DFT results

Task: estimate the r2SCAN+rVV10 result for RhNi3Cu4 [I4/mmm].
Answer: magnetic moment 0.3 μB per atom

Q: What does PBEsol+SOC give for Sc3CoAg2 [P4/mmm]?
A: The magnetic moment is 0.1 μB per atom.

Q: What does DFT-r2SCAN give for Ba2SrFe3O9 [P-3m1] (+1.5% shear strain between [11-20] and [1-100])?
A: The magnetic moment is 0.8 μB per atom.

Task: estimate the TASK result for Ho2CN2O2 [P-3m1] (at 5 GPa).
Answer: magnetic moment 1.1 μB per atom

Q: What does DFT-HSE06 give for nickel titanium oxide (NiTiO3) [R32] (-4.5% biaxial strain in the (0001) plane, other dimensions held) (remark: not the ground state)?
A: The magnetic moment is 0.4 μB per atom.
As measured, unstrained NiTiO3 (R-3) has a saturation moment per atom of 0.446 μB (in a saturating field, 1.5 K, pulsed-field magnetisation).

Q: What does DD-RSH-CAM give for α-oxygen (started as C2/c)?
A: The magnetic moment is 1.0 μB per atom.

Q: What does mBEEF give for Ca2RuPtO6 [C2/m]?
A: The magnetic moment is 0.2 μB per atom.

Q: What does r2SCAN+rVV10 give for FeRu5Sn6 [C2/m]?
A: The magnetic moment is 0.5 μB per atom.